Simulation summary

With r2SCAN+rVV10, we obtain for AgRuF6 (space group R-3) a calculated band gap of 0.92 eV.
Calculations on defect chalcopyrite ZnAl2Te4 with G0W0 with spin-orbit coupling yield a calculated band gap of 2.67 eV.
With r2SCAN meta-GGA, we obtain for cubic CsRuBr6 (space group #216) a calculated band gap of 0.38 eV.
Calculations on CaCdS2 (space group P3m1) with HSEsol yield a calculated band gap of 2.59 eV.
Calculations on tetragonal Ba2Ag2FeO2Se2 (space group #139) with DFT (PBEsol) yield a calculated band gap of 0.26 eV.
With r2SCAN meta-GGA, we obtain for rhombohedral Li6IrPt2 (space group #166) a calculated band gap of 0.00 eV.
With PBE0, we obtain for tetragonal NaClO4 (space group #88) a calculated band gap of 8.25 eV.
With r2SCAN+rVV10, we obtain for triclinic H3SiAsO6 (space group #1) a calculated band gap of 4.71 eV.
With r2SCAN meta-GGA, we obtain for tetragonal Sr2CoO2Br2 (space group #139) a calculated band gap of 1.53 eV.
With HSE06 hybrid DFT, we obtain for monoclinic Dy6O8(O2) (space group #12) (remark: 4f levels left out) a calculated band gap of 5.50 eV.
In the lab, Li2PtO3 (C2/m) shows a band gap of 2.3 eV (UV-visible reflectance). With r2SCAN+rVV10, we obtain for monoclinic Li2PtO3 (space group #12) a calculated band gap of 2.42 eV.
Calculations on tetragonal Ca2TiO4 (space group #139) with HSE06 hybrid DFT yield a calculated band gap of 3.45 eV.
With HSE06 hybrid DFT, we obtain for rhombohedral Li3TlHg2Te4 (space group #160) a calculated band gap of 0.79 eV.
Calculations on orthorhombic NaCuTe (space group #62) with DD-r2SCANH with spin-orbit coupling yield a calculated band gap of 1.74 eV.
Calculations on rhombohedral La13Rh4Sb9Te4 (space group #146) with r2SCAN meta-GGA yield a calculated band gap of 0.00 eV.
Calculations on tetragonal K2CdGeO4 (space group #82) with r2SCAN meta-GGA yield a calculated band gap of 2.98 eV.
With r2SCAN meta-GGA, we obtain for monoclinic Na4FeO3 (space group #12) a calculated band gap of 0.75 eV.
With HSE06 hybrid DFT, we obtain for monoclinic KAu2BiP2 (space group #15) a calculated band gap of 0.56 eV.
Calculations on cubic Cs2KRhCl6 (space group #225) with DFT (PBE) yield a calculated band gap of 1.59 eV.
With HSE06 hybrid DFT, we obtain for monoclinic Li7Ag5S6 (space group #5) a calculated band gap of 2.25 eV.
With HSEsol, we obtain for MgCdS2 (space group Pmc21) a calculated band gap of 3.21 eV.
With HSE06 hybrid DFT, we obtain for monoclinic Tl2BiInO4 (space group #15) a calculated band gap of 1.91 eV.
Calculations on monoclinic NaCuF5 (space group #4) with r2SCAN meta-GGA yield a calculated band gap of 0.93 eV.
With r2SCAN meta-GGA, we obtain for tetragonal Lu2Fe2Ga11 (space group #139) a calculated band gap of 0.00 eV.
Calculations on tetragonal HfZr2O6 (space group #141) with HSE06 hybrid DFT yield a calculated band gap of 5.63 eV.
With HSE06 hybrid DFT, we obtain for plumboselite (Pb3O2(SeO3)) a calculated band gap of 3.68 eV.
Calculations on monoclinic Cr5TeI8 (space group #12) with r2SCAN meta-GGA yield a calculated band gap of 0.76 eV.
Calculations on CaB2O2(OH)4 (space group C2/c) with evGW0 yield a calculated band gap of 9.48 eV.
With r2SCAN+rVV10, we obtain for orthorhombic CuCoO2(OH)2 (space group #26) a calculated band gap of 0.00 eV.
Calculations on hexagonal CsSbF6 (space group #186) with HSE06 hybrid DFT yield a calculated band gap of 8.17 eV.
Measurements on BaTiO3 (Pm-3m) find a band gap of 3.41 eV (thermal gap from high-temperature equilibrium conductivity (above 600 C), conductivity minimum vs PO2). Calculations on cubic BaTiO3 (space group #221) with HSE06 hybrid DFT yield a calculated band gap of 3.26 eV.
With r2SCAN meta-GGA, we obtain for monoclinic Mn4BeB3 (space group #6) a calculated band gap of 0.00 eV.